Computed values

monoclinic CuInF5 (space group C2/c, no. 15) | r²SCAN | distance to the next valence band of its spin: 0.00 eV
orthorhombic RaY2NiO5 (space group Immm, no. 71) | r2SCAN+U | energy above hull: 0.0 meV/atom | density: 7.16 g/cm³ | formation energy with spin-orbit coupling: -3.085 eV/atom
trigonal germanium monotelluride (space group P3m1, no. 156) | r2SCAN+rVV10 | mean Bader charge (Ge): 0.36 e | mean Bader charge (Te): -0.36 e
K4Au2BiAs (space group Amm2) | r2SCAN+rVV10 | electron density of states mass: 0.45 m_e | effective density of conduction states at 300 K: 7.6e+18 per cm³ | distance to the next conduction band: 0.32 eV | hole mass: 1.9 m_e | hole density of states mass: 2.1 m_e | effective density of valence states at 300 K: 7.8e+19 per cm³
monoclinic Cs2KCo(CN)6 (space group P2_1/c, no. 14) | r²SCAN | electrons per atom (filled shells, C 2p): 2.5 | band centre from the valence band top (filled shells, C 2p): -2.67 eV | electrons per atom (filled shells, N 2p): 3.7 | band centre from the valence band top (filled shells, N 2p): -1.86 eV
tetragonal LiAuIn2Se4 (space group I-42m, no. 121) | r2SCAN with spin–orbit coupling | r2SCAN gap with the coupling: 0.60 eV
monoclinic Sr6PdAu2N (space group P2_1/c, no. 14) | r²SCAN | states at the Fermi level: 0.63 per eV per atom
orthorhombic C6H10O (space group P2_12_12_1, no. 19) | r2SCAN+rVV10 | volume: 7.8 Å³/atom [experiment: volume 8.45 Å³/atom (150 K, diffraction)]
ScTiGe (space group I4/mmm) | r²SCAN | mean Bader basin volume (Sc): 12.3 Å³ | mean Bader basin volume (Ti): 14.2 Å³ | mean Bader basin volume (Ge): 29.5 Å³
triclinic Sr6YMn(BO3)6 (space group P-1, no. 2) | r2SCAN+U shifted to the HSE06 gap | onset of direct absorption at 1 per μm: 3.87 eV | calculated onset above band gap: 0.85 eV | onset of direct absorption at 10 per μm: 4.05 eV | direct absorption at 589 nm: 0.00 per μm | efficiency of an ideal solar cell 0.5 μm thick by direct absorption: 0.2 %
orthorhombic Ta3Co4B7 (space group Cmcm, no. 63) | r²SCAN | plasma frequency: 2.27 eV | rms Fermi velocity: 2.31 ×10⁵ m/s | resistivity times mean free path: 24.0 ×10⁻¹⁶ Ω m² | lowest plasma frequency: 2.01 eV | highest plasma frequency: 2.71 eV | resistivity times mean free path along best axis: 17.7 ×10⁻¹⁶ Ω m²
orthorhombic ordered Bi2Se1.5S1.5 (space group Pmc2_1, no. 26) | r2SCAN+rVV10 | electron mass within layers: 0.67 m_e | electron density of states mass: 1.1 m_e | effective density of conduction states at 300 K: 3e+19 per cm³ | distance to the next conduction band: 0.08 eV | hole mass: 1.0 m_e | hole mass within layers: 0.85 m_e
orthorhombic V2Rh5Pt (space group Amm2, no. 38) | r²SCAN | states at Fermi level with spin-orbit coupling: 0.59 per eV per atom | cohesive energy with spin-orbit coupling: 5.54 eV/atom
rhombohedral CaMg2Pd2Ge2 (space group R-3m, no. 166) | r²SCAN | quadrupole coupling size (Mg): 3.60 MHz | highest NQR line (Mg): 1.08 MHz | field gradient Vzz (Pd): 3.42 ×10²¹ V/m² | field gradient's asymmetry (Pd): 0.00 | quadrupole coupling size (Pd): 54.6 MHz | highest NQR line (Pd): 16.4 MHz
BaSnTe2 (space group P21/c) | r2SCAN+rVV10 | formation energy: -1.17 eV/atom
triclinic Na4Ge2S5 (space group P-1, no. 2) | r²SCAN | electron density of states mass: 1.2 m_e | effective density of conduction states at 300 K: 3.3e+19 per cm³ | distance to the next conduction band: 0.53 eV | hole mass: 2.7 m_e | hole density of states mass: 5.0 m_e | effective density of valence states at 300 K: 2.8e+20 per cm³
tetragonal Li2AlBS4 (space group I-4, no. 82) | r²SCAN | distance to the next valence band: 0.26 eV
rhombohedral Rb2K3InPb8 (space group R-3m, no. 166) | r²SCAN | mean Bader charge (Rb): 0.72 e | mean Bader charge (K): 0.77 e | mean Bader charge (In): -0.06 e | mean Bader charge (Pb): -0.46 e
Mg2Co3O8 (space group P-1) | r2SCAN+U | energy above hull: 90 meV/atom | density: 4.66 g/cm³
monoclinic Cu2ZrTeSeS (space group C2/m, no. 12) | r²SCAN | volume: 21.6 Å³/atom
tetragonal Ti4Fe3Pt (space group P4/mmm, no. 123) | r²SCAN | absorption of a small sphere in water (400 to 700 nm): 12 μm²/μm³ | absorption of a small sphere in water (700 to 1350 nm): 4.7 μm²/μm³
Ca3RhIn3Ge2 (space group P-62m) | HSE06 | calculated band gap: 0.00 eV
rhombohedral Ta2V11 (space group R-3m, no. 166) | r²SCAN | magnetisation: 0.016 T | spin polarisation at Fermi level: 7 %
monoclinic Sc3RuGa3 (space group C2/m, no. 12) | r²SCAN | mean Bader basin volume (Sc): 12.2 Å³ | mean Bader basin volume (Ru): 23.9 Å³ | mean Bader basin volume (Ga): 23.4 Å³